Simulation summary

Compound & Symmetry & System & Functional & Remark & Result & observed \\
\hline
monoclinic TaNb2Sb3 (tantalum niobium antimonide) & Cm, no. 8 & - & PET-OMat-S+D3(BJ) (machine-learned potential) & - & Voigt–Reuss–Hill shear modulus 63.64 GPa; polycrystalline Young's modulus (Hill) 165.9 GPa; Poisson's ratio (Hill) 0.303; polycrystalline longitudinal sound velocity 4.809 km s⁻¹; transverse elastic wave velocity in the polycrystal 2.555 km s⁻¹; Debye temperature from elastic constants 309.2 K & - \\
orthorhombic Ti-Zn-Sn compound Ti2ZnSn & Pmmm, no. 47 & at 1.5 gigapascals & DFT (PBEsol) & - & unit-cell parameter a 2.913 Å; lattice constant b 4.000 Å; c-axis lattice parameter 5.664 Å; calculated density 7.041 g/cm^3; mean NN distance 2.746 Å; shortest Ti–neighbor distance in the first coordination shell 2.670 Å & - \\
monoclinic Li-Pt-Pd compound Li2Pt7Pd7 & Cm, no. 8 & under biaxial strain of -1.6% in the (010) plane & DFT (PBE) & - & V/N 14.8 Å³ per atom & - \\
trigonal CsAu3Se2 (cesium gold selenide) & P-3m1, no. 164 & - & RPBE & - & V/N 38.7 Å³ per atom & volume 29.64 Å³/atom (diffraction) \\
rhombohedral ordered Mg0.5Zn0.5O & R3m, no. 160 & - & DFT (PBEsol) & - & V/N 11.8 Å³ per atom & - \\
orthorhombic ZrGe2SiO8 & Cmmm, no. 65 & under biaxial strain of +1.6% in the (001) plane & PET-MAD-S 1.6+D3(BJ) (machine-learned potential) & - & total energy per atom referenced to zero strain 5.934 meV atom⁻¹; mean in-plane normal stress in the tension-positive convention 5.884 GPa & - \\
delafossite CuInO2 & R-3m, no. 166 & under biaxial strain of +2.25% in the (0001) plane & PET-OMAD-S (machine-learned potential) & - & frequency of the lowest Γ-point optical mode (negative values denote imaginary frequencies) 116.8 cm-1 & - \\
orthorhombic ordered Cd0.5Zn0.5O & Pmc21, no. 26 & +1.5% uniaxial deformation along [100] & DFT (PBE) & - & total energy per atom referenced to zero strain 0.785 meV atom⁻¹; uniaxial stress (+ tensile, − compressive) 1.222 GPa & - \\
Ba2FeNbO6 & P4/mmm & +3% uniaxial strain along [100] & DFT (PBEsol) & not the ground state & V/N 13.2 Å³ per atom & - \\
Rb5CuSe3 & P-62m & - & PET-OMat-S (machine-learned potential) & - & V/N 41.1 Å³ per atom & - \\
rhombohedral Re-Fe-Pt-Ga compound ReFePt4Ga2 & R-3m, no. 166 & - & DFT (PBEsol) & doubtful & E_f -0.07 eV/atom & - \\
rhombohedral KTaO3 (potassium tantalum oxide) & R3m, no. 160 & - & DFT (PBE) & - & average electron effective mass 0.47 m_e & KTaO3 (perovskite, Pm-3m): electron mass 0.8 m_e (density-of-states, Seebeck coefficient) \\